GdTl3 (Pm-3m): calculated and measured properties

Lattice constant a. Calculations give 4.806 Å with PBE. In the lab it is 4.69 Å (diffraction) and 4.696 Å (AuCu3 type, X-ray diffraction).

Volume. Calculations give 27.76 Å³/atom with PBE, 26.77 Å³/atom with r2SCAN, 27.93 Å³/atom with PET-OMat-S (machine-learned potential) and 27.62 Å³/atom with MACE-MPA-0 (machine-learned potential). In the lab it is 25.79 Å³/atom (diffraction).

Formation energy. Calculations give -0.3 eV/atom with r2SCAN, -0.25 eV/atom with PBE and -0.294 eV/atom with PET-OMat-S (machine-learned potential). Experiment gives -35.22 kcal/mol, or -0.3818 eV/atom (formation enthalpy, AuCu3 type, 298 K, DTA).